Simulation summary

fluorite TiO2 (Fm-3m) / PBE+U (remark: doubtful: it includes the strain energy of another functional's geometry) / structural energy difference relative to the Pnma form: 127.3 meV per atom
HfTaW4 (F-43m, No. 216) / PBEsol / DOS within ~0.2 eV of EF: 0.463 states/eV per atom
AlTaO4 (Pbcn), -3% biaxial strain in the (100) plane / HSE06@PBE (remark: doubtful: the k-points may have missed a band edge, or a crossing of bands) / computed E_gap: 5.30 eV
tetragonal CuMnAs (P4/nmm, No. 129), +3% biaxial strain parallel to (001) / PBE / (001) out-of-plane strain: -2.056 %
MgZnSiGeO6 (R3, No. 146), biaxially strained by +3% in the (0001) plane, cell otherwise fixed / rigid-ion Morse (force field) / total energy per atom referenced to zero strain: 26.90 meV per atom / mean in-plane stress σ∥ (positive = tensile): 14.09 GPa
Hf3ZrN4 (R-3m, No. 166), +2% biaxial strain parallel to (10-10) / SevenNet-l3i5 (machine-learned potential) / total energy per atom referenced to zero strain: 11.89 meV per atom / mean in-plane stress σ∥ (positive = tensile): 7.950 GPa
Ruddlesden-Popper Sr2SnO4 (I4/mmm), +0.8% biaxial strain in the (110) plane / r2SCAN (remark: doubtful) / hole conductivity effective mass (directional harmonic mean): 1.412 m₀
HfZr2GeO8 (P-4m2) / PBE / volume per atom: 11.3 Å³/atom
PtCu (Amm2, No. 38) / MACE-MPA-0 (machine-learned potential) / volume per atom: 14.7 Å³/atom
MgGeSSe (R3m) / GW (G0W0 from PBE) / computed E_gap: 1.38 eV
Pb2FeNbO6 (P4/mmm, No. 123), uniaxial [001] strain of +2% / PBE (remark: not the ground state) / strain averaged over the two transverse directions: -0.482 %
FeSn2 (Fmmm, No. 69) / PBE / volume per atom: 19.1 Å³/atom; vs expt.: FeSn2 (I4/mcm): volume 18.97 Å³/atom (diffraction)
DyBi2O4F (P4/mmm) / PBE / computed E_gap: 0.00 eV
SiGe (R-3m), -1% biaxial strain in the (11-20) plane / Tersoff (force field) / total energy per atom referenced to zero strain: 2.584 meV per atom / mean in-plane stress σ∥ (positive = tensile): -1.976 GPa
CuMnO2 (C2/m), -1.5% uniaxial strain along [010] / PBEsol (remark: doubtful) / DOS within ~0.2 eV of EF: 0.097 states/eV per atom / spin polarization near EF: 14.82 % / uniaxial stress (tension positive): -3.237 GPa
layered perovskite Li2SrTa2O7 (I4/mmm, No. 139), with the lattice vectors of Li2CaTa2O7 / PBEsol / hole conductivity effective mass (directional harmonic mean): 1.482 m₀